{"formula": "InTeF7", "sg": "P-1", "xc": "r2SCAN+rVV10", "volume [Å³/atom]": 15.4}
{"formula": "NiCo2Ce", "sg": "R-3m, No. 166", "xc": "r²SCAN", "volume [Å³/atom]": 14.5}
{"formula": "LaPdSn", "sg": "Pnma", "xc": "GGA-PBE", "volume [Å³/atom]": 24.8}
{"formula": "Au3La6Ca", "sg": "P63mc, No. 186", "xc": "r²SCAN", "volume [Å³/atom]": 32.3}
{"formula": "RhCoEu2N2", "sg": "Pmmm, No. 47", "xc": "r²SCAN", "volume [Å³/atom]": 16.5}
{"formula": "Ni3Sr2Te2O12", "sg": "C2, No. 5", "xc": "r2SCAN+U", "volume [Å³/atom]": 13.5}
{"formula": "Bi2ErO4Br", "sg": "P4/mmm, No. 123", "lab value": "volume = 17.02 Å³/atom (diffraction)", "xc": "GGA-PBE", "volume [Å³/atom]": 17.7}
{"formula": "Ga2Au2Sr", "sg": "P4/nmm, No. 129", "xc": "r²SCAN", "volume [Å³/atom]": 21.4}
{"formula": "Au2MgSm", "sg": "Fm-3m, No. 225", "xc": "GGA-PBE", "volume [Å³/atom]": 21.8}
{"formula": "AgY3SiS7", "sg": "P63, No. 173", "xc": "HSE", "volume [Å³/atom]": 20.5}
{"formula": "SrSnP", "sg": "P4/nmm", "xc": "GGA-PBE", "volume [Å³/atom]": 29.1}
{"formula": "K2Co2O5", "sg": "C2/m", "xc": "r2SCAN+U", "volume [Å³/atom]": 16.4}
{"formula": "Fe3K4Cl12", "sg": "I4/mmm, No. 139", "xc": "r2SCAN+U+rVV10", "volume [Å³/atom]": 24.8}
{"formula": "CuMn3C", "sg": "Pm-3m, No. 221", "xc": "r²SCAN", "volume [Å³/atom]": 12.3}
{"formula": "TiCe2B5", "sg": "Pmma, No. 51", "xc": "GGA-PBE", "volume [Å³/atom]": 12.2}
{"formula": "IrFe7", "sg": "Im-3m, No. 229", "xc": "r²SCAN", "volume [Å³/atom]": 12.2}